Lu$_3$GeV$_7$WO$_{24}$ in P1
functional: HSE06 hybrid DFT
calculated smallest direct gap: 2.56 eV
density: 6.03 g/cc
energy relative to the most stable decomposition products: 74 meV atom⁻¹

Y7H2O7F5 in R3
functional: HSE06 hybrid DFT
calculated smallest direct gap: 5.43 eV

Ba4PoS3 in C2/m
functional: HSE06 hybrid DFT
calculated smallest direct gap: 2.37 eV
calculated electronic band gap E$_g$ with SOC included: 1.75 eV

ordered W$_{0.5}$Mo$_{0.5}$S$_2$ in P$\bar{6}$m2
functional: HSE06 hybrid DFT
calculated smallest direct gap: 1.84 eV
calculated electronic band gap E$_g$ with SOC included: 1.26 eV
experimental value: W0.5Mo0.5S2 (alloy, P63/mmc): smallest direct gap 1.86 eV (300 K, A exciton transition energy, exciton binding not added); W0.5Mo0.5S2 (alloy, P63/mmc): band gap 1.4 eV (photoluminescence at ambient conditions)

U$_3$V$_2$O$_{23}$Se$_3$ in C2
functional: r²SCAN+rVV10
calculated smallest direct gap: 2.23 eV
calculated electronic band gap E$_g$ with SOC included: 1.98 eV

Sn$_6$Ga$_2$Hg$_3$I$_{14}$Br$_2$Cl$_8$ in P$\bar{1}$
functional: HSE06+D3
calculated smallest direct gap: 2.64 eV
calculated electronic band gap E$_g$ with SOC included: 2.52 eV
density: 4.90 g/cc
energy relative to the most stable decomposition products: 48 meV atom⁻¹

OsSiS in P2$_1$/c
functional: HSE06 hybrid DFT
calculated smallest direct gap: 1.56 eV
calculated electronic band gap E$_g$ with SOC included: 1.19 eV

AlLaO$_3$ in Imma
functional: HSE06 hybrid DFT
calculated smallest direct gap: 5.20 eV
experimental value: AlLaO3 (perovskite, R-3c): band gap 5.6 eV

V$_2$Tl$_3$RbO$_7$ in P$\bar{3}$m1
functional: HSE06 hybrid DFT
calculated smallest direct gap: 3.28 eV
calculated electronic band gap E$_g$ with SOC included: 3.05 eV

GaLuF$_6$ in R$\bar{3}$
functional: HSE06 hybrid DFT
calculated smallest direct gap: 9.08 eV

Ga$_2$ZnGeN$_4$ in I$\bar{4}$
functional: HSE06 hybrid DFT
calculated smallest direct gap: 2.87 eV
experimental value: Ga2ZnGeN4 (alloy, P63mc): band gap 3.02 eV

V$_2$O$_5$ in I$\bar{4}$
functional: r²SCAN+U
calculated smallest direct gap: 1.38 eV
experimental value: V2O5 (Pmmn): smallest direct gap 2.3 eV (powder, diffuse reflectance)

Cs$_2$S$_8$O$_{25}$ in P1
functional: HSE06 hybrid DFT
calculated smallest direct gap: 6.48 eV

BaSrTa2O7 in Immm
functional: HSE06 hybrid DFT
calculated smallest direct gap: 4.23 eV
calculated electronic band gap E$_g$ with SOC included: 3.75 eV
density: 7.32 g/cc
energy relative to the most stable decomposition products: -16 meV atom⁻¹

TiHf$_2$O$_6$ in P2$_1$/c
functional: r2SCAN meta-GGA
calculated smallest direct gap: 3.29 eV

Mg3C4H4I6 in P-3
functional: HSE06 hybrid DFT
calculated smallest direct gap: 2.55 eV
calculated electronic band gap E$_g$ with SOC included: 2.53 eV

Re$_2$Zn$_2$PbTeO$_{14}$ in P$\bar{3}$1c
functional: HSE06 hybrid DFT
calculated smallest direct gap: 3.38 eV
calculated electronic band gap E$_g$ with SOC included: 3.37 eV

NbKTe$_2$ in P6$_3$/mmc
functional: optB86b-vdW
calculated smallest direct gap: 0.90 eV
calculated electronic band gap E$_g$ with SOC included: 0.65 eV

Cd2(OH)SCl in R-3m, no. 166
functional: HSE06+D3
calculated smallest direct gap: 1.91 eV
calculated electronic band gap E$_g$ with SOC included: 1.88 eV
density: 5.18 g/cc
energy relative to the most stable decomposition products: 80 meV atom⁻¹

MgAc$_2$O$_4$ in I4/mmm
functional: HSE06 hybrid DFT
calculated smallest direct gap: 4.04 eV
calculated electronic band gap E$_g$ with SOC included: 3.83 eV

Al$_6$Na$_8$Si$_6$O$_{24}$S in P23
functional: HSE06 hybrid DFT
calculated smallest direct gap: 4.28 eV

IrInMg$_2$TeO$_8$ in C2
functional: r2SCAN meta-GGA
calculated smallest direct gap: 1.55 eV

PrLiSiO$_4$ in I$\bar{4}$
functional: HSE06 hybrid DFT
remark: 4f levels left out
calculated smallest direct gap: 6.58 eV

MgAs2O6 in Pbcn
functional: HSE06 hybrid DFT
calculated smallest direct gap: 5.22 eV
calculated electronic band gap E$_g$ with SOC included: 5.22 eV
density: 3.88 g/cc
energy relative to the most stable decomposition products: 18 meV atom⁻¹

In$_4$MgON$_4$ in Pmc2$_1$
functional: HSE06 hybrid DFT
calculated smallest direct gap: 0.92 eV
calculated electronic band gap E$_g$ with SOC included: 0.92 eV

Ta$_2$O$_5$ in C2/m
functional: HSE06 hybrid DFT
calculated smallest direct gap: 4.98 eV
density: 5.79 g/cc
energy relative to the most stable decomposition products: 107 meV atom⁻¹
experimental value: Ta2O5 (Amm2): band gap 4.0 eV (powder, diffuse reflectance); Ta2O5 (rhombic): density 8.2 g/cm³

ZnSrBaTeO$_6$ in F$\bar{4}$3m
functional: HSE06 hybrid DFT
calculated smallest direct gap: 2.97 eV
calculated electronic band gap E$_g$ with SOC included: 2.97 eV

Ba$_4$As$_2$Te in I$\bar{4}$2d
functional: HSE06 hybrid DFT
calculated smallest direct gap: 1.76 eV
calculated electronic band gap E$_g$ with SOC included: 1.64 eV

Ba$_3$AgP$_8$F$_{48}$ in F222
functional: r2SCAN meta-GGA
calculated smallest direct gap: 1.53 eV

TaCsN$_2$ in I$\bar{4}$2d
functional: HSE06 hybrid DFT
calculated smallest direct gap: 3.26 eV
calculated electronic band gap E$_g$ with SOC included: 3.14 eV
density: 6.66 g/cc
energy relative to the most stable decomposition products: -182 meV atom⁻¹
experimental value: TaCsN2 (Fd-3m): band gap 2.2 eV (powder, diffuse reflectance)

Re$_2$ZnN$_4$ in P6$_3$/mmc
functional: HSE06 hybrid DFT
calculated smallest direct gap: 2.70 eV
calculated electronic band gap E$_g$ with SOC included: 0.96 eV

CrMgCa$_2$N$_4$ in I$\bar{4}$
functional: HSE06 hybrid DFT
calculated smallest direct gap: 2.37 eV